Calculated properties

## 2H-plumbous iodide (P$\bar{3}$m1)
PBE+D3(BJ) results
cell volume per atom: 41.8 Å³ per atom
experimental value: volume = 41.79 Å³/atom (diffraction)

## TiHfSe4 (P-3m1), Al substituting for Hf, 1 in 4
DFT (LDA) results
electronic DOS in a window of about ±0.4 eV centered on the Fermi energy: 0.280 states/eV per atom

## As$_{4}$Se$_{3}$S$_{3}$, 2D sheet
DFT-PBEsol results
theoretical bandgap: 2.05 eV

## copper monoxide (CuO) (P4$_{2}$/mmc), (101) face, 7.7 Å thick film
DFT-PBE results
surface energy per unit area: 0.58 J m⁻²